1. hafnium silicate (HfSiO$_{4}$) in I4$_{1}$md, at 15 GPa: GGA-PBE volume per atom 9.9 Å³/atom; vs experiment: HfSiO4 (I41/amd) at ambient pressure: volume 10.73 Å³/atom (diffraction)
2. Tl$_{2}$Ga$_{2}$Se$_{3}$Te in P3m1: PBE+D3(BJ) volume per atom 28.4 Å³/atom
3. tellurium (Te) in Cmmm: DFT-LDA volume per atom 31.4 Å³/atom; vs experiment: Te (P3121): volume 33.94 Å³/atom (diffraction)
4. willemite-II silicon nitride in I$\bar{4}$3d, +2% uniaxial strain along [111]: PET-OMAD-S (machine-learned potential) volume per atom 9.7 Å³/atom; vs experiment: unstrained Si3N4 (P63/m): volume 10.40 Å³/atom (295 K, diffraction)
5. In$_{2}$Al$_{5}$As$_{7}$ in I$\bar{4}$m2, +1.5% biaxial strain in the (110) plane: GGA-PBEsol volume per atom 24.7 Å³/atom
6. LiNbO3-type ZnGeO3 in R3c: GGA-PBEsol volume per atom 9.6 Å³/atom
7. TaWSe$_{4}$ in P$\bar{3}$m1, +0.5% biaxial strain in the (0001) plane: rev-vdW-DF2 volume per atom 21.6 Å³/atom
8. W5MoN6 in P-6m2, at 20 GPa: GGA-PBE volume per atom 9.9 Å³/atom
9. Zr3WMo2N6 in P3m1, at 20 GPa: PET-MAD-S 1.6 (machine-learned potential) volume per atom 10.5 Å³/atom
10. GeSi$_{9}$ in Cm: GFN1-xTB (tight binding) volume per atom 22.2 Å³/atom
11. SnSi$_{2}$CGe$_{2}$ in P3m1: GGA-PBEsol (remark: doubtful: the cell's symmetry or starting geometry may have kept it from a lower structure) volume per atom 19.3 Å³/atom
12. Zr$_{2}$TiSSe$_{5}$ in Cm: PBE+D3(BJ) volume per atom 22.7 Å³/atom